We ran PBE on LaYSc2O6 (I-42m) and found that its theoretical band gap is 3.27 eV.

We ran HSEsol on zinc-blende HgSe and found that its theoretical band gap is 0.00 eV. Measurements on it find a band gap of 0.0 eV (zero-gap material).

When InCl2 (Pnna) is calculated with HSE06@PBE, the theoretical band gap is 3.47 eV.

When NbW2ReSe8 (P3m1) is calculated with PBE, the theoretical band gap is 0.00 eV.

When BaSrZrTiO6 (F-43m) (-1% biaxial strain in the (001) plane) is calculated with B3LYP, the theoretical band gap is 4.24 eV.

We ran HSE06@PBE on spinel Sn3N4 and found that its theoretical band gap is 1.55 eV. Experiment gives it a band gap of 1.6 eV (powder, soft X-ray absorption and emission spectroscopy).

When Cs2Cd3As2Se (P6/mmm) is calculated with PBE+D3, the theoretical band gap is 0.00 eV.

When ordered PbSe0.25Te0.75 (R-3m) (under uniaxial strain of +3% in the [11-20] direction) is calculated with rev-vdW-DF2, the theoretical band gap is 0.57 eV.

When MgZn2S3 (P3m1) is calculated with HSE06@PBE, the theoretical band gap is 3.67 eV.

We ran PBE on VMoGe4 (Pmc2_1) and found that its theoretical band gap is 0.00 eV.

When a sheet of HfSe2 is calculated with PW91, the theoretical band gap is 0.72 eV.

We ran PBEsol on Mg2MoN2I (P-6m2) and found that its theoretical band gap is 0.00 eV.

When YInAlN3 (P3m1) (-2% biaxial strain in the (0001) plane) is calculated with B3LYP, the theoretical band gap is 3.00 eV.

When CoPtCu2 (P4mm) is calculated with PBE, the theoretical band gap is 0.00 eV.

When hexagonal CdSe is calculated with HSE06, the theoretical band gap is 1.63 eV. In the lab, CdSe (P63mc) shows a band gap of 1.7 eV (bulk).

When WMoN2 (P3m1) (+1% uniaxial strain along [11-20]) is calculated with RPBE, the theoretical band gap is 0.00 eV.